Calculated properties

Compound & Space group & Theory & Remark & net magnetization [μ_B/atom] & observed \\
\hline
Fe$_2$MnSi & Fm$\bar{3}$m & revPBE+D3 & in its own antiferromagnetic order & 0.00 & saturation moment per atom = 0.4625 μB (2 K, spontaneous magnetization) \\
6H-B phase of Ba$_3$NiSb$_2$O$_9$ & - & HSE06+D3 & in its own antiferromagnetic order & 0.00 & - \\